First-principles data

Q: What does DFT-PBE give for Sc substituting for Ti (site 2 of 2) in HfWTi2O8 (Cmm2) (1 in 4)?
A: The average DOS within approximately ±0.4 eV of the Fermi level is 0.330 states/eV per atom, the spin polarization P close to the Fermi level is 45.65 %, the net spin magnetic moment per cell is 2.879 μ_B and the maximum site-projected spin moment is 0.453 μ_B.

Task: estimate the PBE+D3(BJ) result for Lu₂LaCs₃S₆ (C2/m).
Answer: harmonic mean of the directional hole effective masses 0.560 m₀

Q: What does rev-vdW-DF2 give for Ge2SeS (Pmc21)?
A: The unit cell dimension a is 3.790 Å, the cell length b is 4.353 Å, the cell parameter along the c axis is 10.82 Å, the volumetric mass density is 4.769 g/cm³, the avg. NN distance rNN is 2.486 Å and the average layer-to-layer distance is 5.409 Å.

Task: estimate the DFT (r2SCAN) result for α-calcium.
Answer: average DOS within approximately ±0.2 eV of the Fermi level 1.172 states/eV per atom and average Fermi velocity 4.312 10⁵ m/s

Q: What does DFT (LDA) give for a thin (11-20)-oriented layer of GaInSb₂ (about 9 Å thick, with arsenic in place of the outermost antimony)?
A: The E_vac − E_CBM is 3.95 eV.

Q: What does GFN1-xTB (tight binding) give for Ga₃In₂AlN₆ (Cm)?
A: The polycrystalline longitudinal elastic wave velocity vl is 5.183 km/s, the aggregate shear-wave velocity VS is 2.754 km/s and the θD^el is 378.9 K.

Q: What does WC give for a (11-20)-oriented AlGa₃N₄ surface (P3m1) (4.8 Å slab)?
A: The VBM depth below vacuum is 5.57 eV.

Q: What does DFT (LDA) give for Mo₂WS₃Se₃ (Cm)?
A: The computed smallest valence-to-conduction band gap at the same k-point is 1.317 eV.

In the lab, the (110) surface of CdTe (F-43m) shows an ionisation energy of 5.8 eV ((110) face).
Q: What does DFT (LDA) give for the (110) surface of zinc-blende CdTe (F-43m) (11.7 Å film)?
A: The VBM depth below vacuum is 5.49 eV.

Task: estimate the DFT (LDA) result for fluorine at the oxygen position (site 2 of 3) in molybdenum(VI) oxide-II (substitution level 1/24) (remark: doubtful).
Answer: net spin magnetic moment per cell 0.333 μ_B and maximum site-projected spin moment 0.066 μ_B

Task: estimate the SevenNet-l3i5 (machine-learned potential) result for L12 Au₃Pt.
Answer: Hill shear modulus 28.87 GPa, VRH-averaged elastic modulus E 82.00 GPa, mixing energy relative to Pt and Au in the Fm-3m structure 40.46 meV per atom, Poisson's ratio from the Hill-averaged bulk and shear moduli 0.420, polycrystalline longitudinal elastic wave velocity vl 3.335 km/s and aggregate shear-wave velocity VS 1.239 km/s

Q: What does PET-OMat-S (machine-learned potential) give for Hg₂Cd₂SeTe₃ (P3m1) (remark: without LO-TO splitting)?
A: The highest optical phonon frequency at Γ is 155 cm^-1.

Task: estimate the PET-OMat-S (machine-learned potential) result for a (11-20)-oriented Y₃C₂Br surface (P-3m1) (3.6 Å slab).
Answer: surface energy σ 0.97 J m-2

Task: estimate the PBE+D3 result for Sb₄SeS₃I₄ (Pm).
Answer: ΔEf -0.57 eV per atom

Task: estimate the DFT (LDA) result for Al3P2As (Pmn21).
Answer: atomic volume 20.7 A^3/atom

Measurements on Al (Fm-3m) find a mean surface energy of 1.1 J/m² (300 K, approximate).
Task: estimate the PET-OMat-S (machine-learned potential) result for the (001) surface of Al (Fm-3m) (18.1 Å film).
Answer: surface energy σ 0.91 J m-2

Task: estimate the DFT-PBEsol result for a (11-20)-oriented hexagonal diamond silicon surface (H-terminated 3.8 Å slab).
Answer: VBM depth below vacuum 5.64 eV

Q: What does DFT (LDA) give for a neutral H interstitial in W3MoS4Te4 (Pm) (24-atom cell)?
A: The average DOS within approximately ±0.4 eV of the Fermi level is 0.301 states/eV per atom.

Q: What does CHGNet 0.3.0 (machine-learned potential) give for Y2Sc2Si3 (P-6m2)?
A: The atomic volume is 25.0 A^3/atom.

Task: estimate the DFT-PBE result for Cd₅Pt₅Sr₂ (Amm2).
Answer: average DOS within approximately ±0.4 eV of the Fermi level 0.411 states/eV per atom

Task: estimate the revPBE result for a (100)-oriented IrRhO₄ surface (Cmmm) (6.4 Å slab).
Answer: average DOS within approximately ±0.2 eV of the Fermi level 0.852 states/eV per atom

Task: estimate the DFT (LDA) result for mercury at the gallium position in zinc-blende gallium(III) arsenide (F-43m) (substitution level 1/16) (remark: doubtful: it includes the strain energy of another functional's geometry).
Answer: energy of substitution 1.36 eV

Task: estimate the RPBE result for NbTaHfC₃ (I4mm).
Answer: average DOS within approximately ±0.4 eV of the Fermi level 0.318 states/eV per atom

Experiment gives Fe0.5Ni0.5 (alloy, Fm-3m) an ordered moment of 2.6 μB (for Fe, neutron diffraction and magnetometry).
Task: estimate the DFT-PBEsol result for FeNi (P-6m2).
Answer: average DOS within approximately ±0.2 eV of the Fermi level 0.931 states/eV per atom, average Fermi velocity 3.161 10⁵ m/s, spin polarization P close to the Fermi level -43.94 % and maximum site-projected spin moment 2.372 μ_B